First-principles data

crystal	symmetry	experiment	theory	remark	formation enthalpy [eV atom⁻¹]
ZnCd4SSeTe3	Cm	-	MACE-MPA-0 (machine-learned potential)	-	-0.53
KCsLi2S2	P4mm	-	PBEsol	-	-1.24
aluminum orthoniobate	P2/c	-	revTPSS	doubtful: it includes the strain energy of another functional's geometry	-2.70
CaYSe2	P4/mmm	-	r2SCAN	-	-2.16
Sc2CdIn	Fm-3m	-	HSE06	-	-0.44
YLuTa2O8	C2	-	AM05	doubtful: it includes the strain energy of another functional's geometry	-3.32
Al3B2As5	R3m	-	HSE06	doubtful: it includes the strain energy of another functional's geometry	-0.19
2H delafossite AuAlO2	-	-	r2SCAN	-	-2.08
BaB2SiTe6	P1	-	PBEsol	-	-0.24
W2CrFe	Fm-3m	-	MACE-MPA-0 (machine-learned potential)	-	0.12
Ta4GaGeC2	P-6m2	-	PBEsol	-	-0.57
Lu2InGaN4	Amm2	-	PET-MAD-S 1.6+D3(BJ) (machine-learned potential)	-	-1.02
Pb4GeTe5	Immm	-	OFR2	doubtful: it includes the strain energy of another functional's geometry	-0.35
LaGa2Al4	Cmmm	-	PET-OMAD-S (machine-learned potential)	-	-0.24
Ba2PdAuP2	P-6m2	-	r2SCAN	-	-1.07
Zn4Te3Se	Cm	-	r2SCAN	-	-0.49
InGaSbN	P4/nmm	-	LDA	doubtful: it includes the strain energy of another functional's geometry	0.32
Ta3MoRu4Au4	Imm2	-	vdW-DF-C09	doubtful: it includes the strain energy of another functional's geometry	-0.06
Au3Zn2Al	Cmmm	-	RPA@r2SCAN	-	-0.27
HfSSe	Pnma	-	r2SCAN	-	-1.56
Ge11C5	P3m1	-	HSE06	doubtful: it includes the strain energy of another functional's geometry	1.14
NbSi4GeC4	Cm	-	LDA	doubtful: it includes the strain energy of another functional's geometry	0.14
PbYAgS2Se	Cmcm	-	PBEsol	-	-1.03
TaNbMo4	P-3m1	-	optB88-vdW	-	-0.10
CdSn2O2Br2	C2/m	-	rVV10	-	-1.30
GaAl4N2As3	R3m	-	PBEsol	-	-0.37
Y2RuNi3	R-3m	-	HSE06	-	-0.31
calcium zirconium trioxide	R-3	CaZrO3 (Pnma): formation enthalpy = -1776 kJ/mol (powder, 298.15 K, hydrofluoric acid solution calorimetry)	r2SCAN	-	-3.58
LaMn2AlGaC	P4mm	-	MS-PBEl	-	-0.30
HAlO2	Cmc21	formation enthalpy = -995.3 kJ/mol (powder, high-temperature oxide-melt calorimetry)	RPA@r2SCAN	-	-2.54
Rh5Sn	Cmmm	-	SCAN+rVV10	doubtful: it includes the strain energy of another functional's geometry	-0.14
BeCd3ZnTe5	R3m	-	PET-OMat-S (machine-learned potential)	-	-0.39